First-principles data

AlCd2Li2P3 (Imm2) was studied in HSE, where its computed band gap equals 2.0 eV. SnZnSrSe4 (Ama2) was studied in an optimally tuned hybrid with spin-orbit coupling, where its computed band gap equals 2.9 eV. Experiment gives SnZnSrSe4 (orthorhombic) a band gap of 1.82 eV. Within r²SCAN, Al3NiMgCa (Cmcm) is found to have an electrical resistivity of a square nanowire 8 nm wide at 300 K (r2SCAN) of 16.4 μΩ·cm. RbNa2Nb3O9 (P3c1) was studied in r2SCAN+rVV10, where its maximum electromechanical coupling coefficient k_t² equals 49.1 %, its d_33,max equals 177.6 pC/N, its piezoelectric coefficient e_33 along the direction of its maximum equals 6.96 C/m², its largest thin-film transverse piezoelectric coefficient e31,f equals 11.58 C/m², its maximum piezoelectric voltage constant g_33 equals 103.5 mV m/N and its max. harvester FoM e31,f²/ε equals 98.4 GPa. Within r²SCAN, Ca5Si2N6 (C2/m) is found to have a density of 3.06 g/cm3, a decomposition energy (negative if stable) of 18 meV/atom and an E_coh per atom of 5.06 eV/atom. BiF3 (P-3m1) was studied in r2SCAN+rVV10, where its V/N equals 16 Å³ per atom. As measured, BiF3 (Fm-3m) has a volume of 12.10 Å³/atom (295 K, diffraction). ZrBO3F (Pmma) was studied in an optimally tuned hybrid (PBE-based), where its tuned SR EXX fraction equals 34.6 % and its ⟨r²⟩ − ⟨r⟩² of the Wannier function used for tuning equals 0.98 Å². Within r²SCAN, PbK2O3 (Cmc2_1) is found to have a splitting between the top two valence bands at the VBM of 0.09 eV.